{"formula": "CuGaS2", "sg": "P4/mmm", "xc": "LDA (VWN)", "calculated bandgap energy [eV]": 0.0, "experiment": "CuGaS2 (I-42d): band gap 2.5 eV (10 K, free-exciton photoluminescence)"}